| crystal | space group | system | method | result | experimental value |
|---|---|---|---|---|---|
| tetragonal Sc2CaS4 | I4_1/amd, no. 141 | at the lattice parameters of Lu2CaS4 | DFT-PBE | mean distance to the nearest neighbour 2.681 Å; mean distance from the Sc site to its 6 nearest neighbours 2.669 Å | - |
| Ca2FeO3Cl | - | two-dimensional structure, biaxially strained in plane by -2% | DFT-PBE | density of states within about 0.2 eV of the Fermi level 0.433 states/eV per atom; spin polarisation near the Fermi level -74.10 %; largest spin moment on one atom 3.356 μB; mean in-plane stress, positive in tension -5.945 N/m | - |
| Hg4Te2SeS | Cm | - | DFT-PBEsol | density 7.176 g/cm³; mean distance to the nearest neighbour 2.498 Å; lattice constant a 12.47 Å; lattice constant b 7.134 Å; lattice constant c 6.985 Å; β of the conventional cell 119.5 ° | - |
| CuMnO2 | P-1 | +3% uniaxial strain along [001] | SevenNet-0 (machine-learned potential) | volume 12.2 Å³ per atom | unstrained CuMnO2 (C2/m): volume 11.38 Å³/atom (diffraction) |
| rhombohedral SnZnTe2 | R-3m, no. 166 | - | PET-OMat-S (machine-learned potential) | elastic constant C44 15.36 GPa; Poisson's ratio (Hill average) 0.347; longitudinal speed of sound in a polycrystal 3.143 km/s; transverse speed of sound in a polycrystal 1.522 km/s; elastic Debye temperature 167.6 K | - |
| MoSeTe | - | two-dimensional structure, biaxially strained in plane by +1.5% | DFT-HSE06 | calculated smallest direct gap 1.652 eV | - |
| rock-salt barium selenide | Fm-3m, no. 225 | P = 2 GPa | DFT (LDA) | calculated band gap 1.71 eV | BaSe (Fm-3m) at ambient pressure: band gap 3.6 eV |
| Pb7SnS4Se4 | Cmmm | -1% biaxial strain in the (100) plane | DFT-PBE | energy relative to the unstrained cell 1.766 meV/atom; mean in-plane stress, positive in tension -1.014 GPa | - |
| CuPt-ordered Ga2PAs | - | - | DFT-PBEsol | energy relative to the P-4m2 order 1.725 meV/atom | - |
| monoclinic In3GaP4 | Cm, no. 8 | under biaxial strain of -1.5% in the (001) plane | DFT-PBE | hole mass (harmonic mean over directions) 0.161 m_e; energy relative to the unstrained cell 4.183 meV/atom; mean in-plane stress, positive in tension -1.779 GPa | - |
| rhombohedral Ge9Si | R3m, no. 160 | - | GFN1-xTB (tight binding) | elastic constant C44 30.85 GPa; Poisson's ratio (Hill average) 0.287; Vickers hardness (empirical estimate) 5.151 GPa; longitudinal speed of sound in a polycrystal 4.933 km/s; transverse speed of sound in a polycrystal 2.696 km/s; elastic Debye temperature 309.8 K | - |
| ZrTi2N3 | C2/m | +2.4% biaxial strain in the (010) plane, other dimensions held | DFT-r2SCAN | mean distance to the nearest neighbour 2.160 Å; shortest distance from N to its first shell of neighbours 2.128 Å; longest distance from N to its first shell of neighbours 2.371 Å | - |